First-principles data

formula, space group, system, theory, remark, result, experimental value
3R-GaSe, -, "isolated sheet, 1L", r2SCAN+D3(BJ), -, mean nearest-neighbour (NN) spacing 2.446 Å; out-of-plane distance between the outermost atoms 4.756 Å; lattice parameter a 3.751 Å, -
cubic Al4MgO8Zn, "F-43m, No. 216", -, DFT-PBE, -, average electron effective mass 0.35 m_e, -
monoclinic Mo3S5Se3W, "Cm, No. 8", "neutral point defect V_S (site 2 of 5), 24-atom supercell, referenced to the pure elements", rev-vdW-DF2, doubtful: it includes the strain energy of another functional's geometry, defect formation energy 3.46 eV, -
rhombohedral Al3O6V, "R-3, No. 148", -, SevenNet-l3i5 (machine-learned potential), -, bulk modulus K 224 GPa, -
cubic AgLa, "Pm-3m, No. 221", -, DFT-PBEsol, -, volume per atom 26.4 Å^3/atom, volume = 26.58 Å³/atom (diffraction)
monoclinic CdNiSb4, "P21/c, No. 14", -, DFT-PBE, -, mean Ni–neighbor distance (6 nearest neighbors) 2.604 Å, -
tetragonal Ca2Cl2CuO2(100) slab, "I4/mmm, No. 139", 3.8 Å thin film, DFT-PBE, doubtful: it includes the strain energy of another functional's geometry, surface energy σ 0.56 J m-2, -
rhombohedral CdHgSSe(11-20) slab, "R3m, No. 160", 8.6 Å thin film, PBE+D3, -, surface energy σ 0.39 J m-2, -
tetragonal CSi5, "I-4m2, No. 119", -, DFT (LDA), doubtful: it includes the strain energy of another functional's geometry, ΔHf 0.25 eV atom⁻¹, -
anti-CdI2-type Ag2F, -, "point defect C_F, 25% C doping", PBE+D3, doubtful, electronic density of states near the Fermi level (within about 0.4 eV) 0.384 states/eV per atom, -
rutile GeO2, P42/mnm, "(110) surface, 9.4 Å film", revPBE+D3, -, E_vac − E_CBM 6.21 eV, -
tetragonal AuO2(001) slab, "I41/amd, No. 141", 9.5 Å thin film, DFT-r2SCAN, doubtful: it includes the strain energy of another functional's geometry, surface energy σ 1.54 J m-2, -
LiF, Fm-3m, "(110) surface, 15.6 Å film", HSE06@PBE, -, calculated minimum direct band gap 8.082 eV, "bulk LiF (Fm-3m): band gap = 13.6 eV (direct, at zone centre)"
rhombohedral BPTa2(11-20) slab, "R-3m, No. 166", 5.0 Å thin film, DFT-PBEsol, -, mean nearest-neighbour (NN) spacing 2.282 Å; vertical distance between the film's topmost and bottommost nuclei 3.885 Å; minimum interatomic distance 2.141 Å, -
tetragonal NbO6Sr2Ti, "I4/m, No. 87", "point defect Sc_Sr, substitution level 1/6", DFT-PBEsol, -, electronic density of states near the Fermi level (within about 0.4 eV) 0.310 states/eV per atom, -
trigonal MoO9W2, "P-3m1, No. 164", -, DFT-PBEsol, -, volume per atom 13.7 Å^3/atom, -